Calculated properties

The (110) surface of Y5PtTe4 (space group I4/mmm) (6.0 Å film) was studied in r²SCAN, where its calculated energy band gap equals 0.00 eV. Within PET-MAD-S 1.6 (machine-learned potential), triclinic ordered AgTlS1.5Te0.25Se0.25 (space group P1) is found to have a polycrystalline transverse sound velocity of 1.391 km s⁻¹ and a Debye temperature (elastic) of 155.9 K. Within HSE12s, monoclinic HgTl2SnI4(0 1 0) (space group C2/m) (9.3 Å slab) (remark: doubtful: it includes the strain energy of another functional's geometry) is found to have an E_surf of 0.10 J/m². tetragonal ordered Cd0.2Hg0.8S0.4Se0.6(1 0 0) (space group I-4m2) (6.4 Å slab) was studied in GGA-PBEsol, where its E_surf equals 0.27 J/m². The (10-10) surface of Ca2VIr3 (space group P63/mmc) (4.7 Å film) was studied in r2SCAN+SOC, where its DOS near E_F (about ±0.2 eV) equals 0.967 states/eV per atom. Within r²SCAN, Ir_Ta in MAX-phase Ta2GaC (1 of 16 replaced) (remark: doubtful: it includes the strain energy of another functional's geometry) is found to have a substitution energy E_sub of 2.21 eV. Within HISS, the (10-10) surface of Sc2Zr3N4 (space group P-3m1) (11.1 Å film) is found to have a DOS near E_F (about ±0.2 eV) of 0.271 states/eV per atom. Within r²SCAN, a neutral N vacancy (site 1 of 2) in YHf2N3 (space group Immm) (30-atom cell, from the pure elements) (remark: doubtful) is found to have an E_f of 3.84 eV. The (11-20) surface of La2PtPd (space group R-3m) (8.4 Å film) was studied in r²SCAN, where its work function Φ equals 3.21 eV. Within HSE, B substituting for C (site 1 of 2) in Ti5V2C3 (space group R-3m) (1 in 12) (remark: doubtful: the cells may differ in a second way, such as a distortion that only some of them made, so their differences needn't come from the stated change) is found to have a DOS near E_F (about ±0.4 eV) of 0.514 states/eV per atom. orthorhombic Ag2HgGeS2Te2(1 1 0) (space group Fmm2) (9.0 Å slab) was studied in r²SCAN (remark: doubtful: the cells may differ in a second way, such as a distortion that only some of them made, so their differences needn't come from the stated change), where its valence band maximum below the vacuum level equals 5.44 eV. Ni_Au in trigonal Mg3Au (space group P31m) (1 of 18 replaced) was studied in HSE, where its substitution energy E_sub equals 1.31 eV. Within r²SCAN, stannite CuZn2InS4(1 0 0) (8.1 Å slab) is found to have an electron affinity of 3.61 eV. Within GGA-PBEsol, trigonal NbW4AlN6 (space group P3m1) is found to have an a of 2.965 Å and a c lattice constant of 18.27 Å. Within HSEsol, cubic SrAuP(1 1 0) (space group P2_13) (9.3 Å slab) is found to have a calculated energy band gap of 1.01 eV. A (11-20) film of SrGeF (about 8 Å thick (on the ordered crystal's own axes)) was studied in HSE, where its valence band maximum below the vacuum level equals 3.53 eV. Within SevenNet-l3i5 (machine-learned potential), H_i^{×} in orthorhombic La2HfO5 (space group Cmcm) (48-atom cell, chemical potentials of the pure elements) is found to have an E_f of 0.22 eV. Within GGA-PBEsol, Sn_Fe in CsCl-type FeSi (x_Sn = 6.25%) is found to have a DOS near E_F (about ±0.4 eV) of 0.649 states/eV per atom, a near-E_F spin polarization of 12.18 %, a total magnetic moment per cell of 1.214 Bohr magnetons and a highest spin moment of any atom of 0.305 Bohr magnetons. Ge_Sn in hexagonal Cu3Sn (space group P6_3/mmc) (1 of 6 replaced) was studied in PET-OMat-S (machine-learned potential), where its substitution energy E_sub equals 0.16 eV. H_i^{×} in rhombohedral Cr4SbSe8 (space group R-3m) (26-atom supercell) was studied in v2-sregTM, where its DOS near E_F (about ±0.4 eV) equals 0.320 states/eV per atom, its near-E_F spin polarization equals 82.58 %, its total magnetic moment per cell equals 23.05 Bohr magnetons and its highest spin moment of any atom equals 3.150 Bohr magnetons. Within N12, Al_Se (site 3 of 4) in 4H-GaSe (1 of 24 replaced) (remark: doubtful: the moment doesn't fit the electron count, so bands are partly filled on this k-mesh) is found to have a calculated largest gap near E_F of 0.258 eV and a calculated occupied-unoccupied gap of 0.000 eV. In experiments on GaSe (P63mc), the band gap is 2.3 eV (film, 3 layers, 77 K, scanning tunnelling spectroscopy). Within BEEF-vdW, tetragonal Sc5CoAg4 (space group P4/mmm) is found to have a DOS near E_F (about ±0.2 eV) of 0.892 states/eV per atom, a near-E_F spin polarization of 1.94 % and a highest spin moment of any atom of 0.983 Bohr magnetons. Within MACE-MPA-0 (machine-learned potential), V_Ca^{×} in hexagonal Ca2RhAl3 (space group P6_3/mmc) (36-atom cell, chemical potentials of the pure elements) is found to have an E_f of 1.87 eV. Within SevenNet-l3i5 (machine-learned potential), tetragonal NbRh8 (space group I4/mmm) is found to have a cell volume per atom of 14.6 Å^3/atom.